Within DFT-r2SCAN, Sn substituting for As in Ga3AlP2As2 (P-4m2) (1 in 8) is found to have a cell length a of 3.939 Å, a length of lattice vector c of 11.28 Å, an average bond length at the dopant site (4 nearest neighbors) of 2.577 Å and a ΔV/V (per-atom volumes) of 1.609 %.
Within DFT-r2SCAN, FeCr2S4 (C2/m) is found to have a cell length a of 11.66 Å, a length of lattice vector b of 3.168 Å, a length of lattice vector c of 5.696 Å, a density ρ of 5.040 g/cm3, a mean nearest-neighbor separation of 2.239 Å and a β (conventional cell) of 115.6 deg. When it is measured, a = 12.84, b = 3.44, c = 5.94 Å (X-ray diffraction, on the paper's own axes) and the density is 4.19 g/cm³ (Cr3S4 type).
Nb substituting for Mn in MnAl12 (Im-3) (1 in 4) was studied in DFT-r2SCAN, where its cell length a equals 7.469 Å, its average bond length at the dopant site (12 nearest neighbors) equals 2.729 Å and its ΔV/V (per-atom volumes) equals 2.188 %.
Sr₂BiI (R3̄m, No. 166) was studied in DFT-HSE06, where its cell length a equals 4.925 Å, its length of lattice vector c equals 23.72 Å, its density ρ equals 5.109 g/cm3, its mean nearest-neighbor separation equals 3.387 Å and its shortest interatomic contact equals 3.303 Å.
Cu10In5B5Se18Br2 (P1) (middle pair) was studied in DFT-r2SCAN, where its cell length a equals 10.32 Å, its length of lattice vector b equals 10.23 Å, its length of lattice vector c equals 10.71 Å and its minimum Br–Br separation equals 4.445 Å.
Within DFT-r2SCAN, TaW₂Mo₄ (Cm, No. 8) is found to have a cell length a of 10.05 Å, a length of lattice vector b of 3.173 Å, a length of lattice vector c of 7.089 Å, a density ρ of 13.83 g/cm3, a mean nearest-neighbor separation of 2.727 Å and a β (conventional cell) of 98.08 deg.
Fe₂Pt₃Al (Cmmm, No. 65) was studied in DFT-PBEsol, where its cell length a equals 3.883 Å, its length of lattice vector b equals 11.67 Å and its length of lattice vector c equals 7.246 Å.
A Zr substitutional on Hf (site 3 of 4) in Hf₄SnS₇Se₃ (P3m1, No. 156) (substitution level 1/12) was studied in r2SCAN+D3(BJ), where its cell length a equals 3.678 Å, its length of lattice vector c equals 29.97 Å, its average bond length at the dopant site (6 nearest neighbors) equals 2.571 Å and its ΔV/V (per-atom volumes) equals 0.099 %.
Within DFT-r2SCAN, an Au substitutional on Ni in Zr₃CoNiSi₃ (Amm2, No. 38) (substitution level 1/6) is found to have a cell length a of 12.95 Å, a length of lattice vector b of 3.846 Å, a length of lattice vector c of 10.06 Å, an average bond length at the dopant site (4 nearest neighbors) of 2.476 Å and a ΔV/V (per-atom volumes) of 1.038 %.
Within DFT-r2SCAN, Bi substituting for Nb (site 2 of 4) in Ta3Nb4N7 (P3m1) (6.25% Bi) is found to have a cell length a of 2.956 Å, a length of lattice vector c of 20.30 Å, an average bond length at the dopant site (6 nearest neighbors) of 2.418 Å and a ΔV/V (per-atom volumes) of 1.423 %.
Within DFT-r2SCAN, a Sb substitutional on Co in L10 CoPt (P4/mmm, No. 123) (substitution level 1/16) is found to have a cell length a of 2.702 Å, a length of lattice vector c of 3.749 Å, an average bond length at the dopant site (12 nearest neighbors) of 2.763 Å and a ΔV/V (per-atom volumes) of 2.519 %.
Mg substituting for Si in orthorhombic SiS2 (Ibam) (1 in 12) was studied in r2SCAN+D3(BJ), where its cell length a equals 5.284 Å, its length of lattice vector b equals 9.912 Å, its length of lattice vector c equals 5.589 Å, its average bond length at the dopant site (4 nearest neighbors) equals 2.426 Å and its ΔV/V (per-atom volumes) equals 0.519 %.
A P substitutional on C in Sr₂IrAuC (P4/mmm, No. 123) (substitution level 1/6) was studied in DFT-r2SCAN, where its cell length a equals 5.545 Å, its length of lattice vector c equals 3.914 Å, its average bond length at the dopant site (2 nearest neighbors) equals 2.226 Å and its ΔV/V (per-atom volumes) equals 4.160 %.
A Pb substitutional on Ru in B2 TiRu (doped with 12.5% lead) was studied in DFT-r2SCAN, where its cell length a equals 3.112 Å, its average bond length at the dopant site (8 nearest neighbors) equals 2.779 Å and its ΔV/V (per-atom volumes) equals 4.526 %.
LiScTi₂O₆ (R3, No. 146) was studied in DFT-r2SCAN, where its cell length a equals 5.137 Å and its length of lattice vector c equals 13.68 Å.
A W substitutional on Sc in ScZr₂Fe (Pnma, No. 62) (doped with 25% tungsten) was studied in DFT-r2SCAN, where its cell length a equals 6.204 Å, its length of lattice vector b equals 8.931 Å, its length of lattice vector c equals 5.649 Å, its average bond length at the dopant site (2 nearest neighbors) equals 2.360 Å and its ΔV/V (per-atom volumes) equals -2.699 %.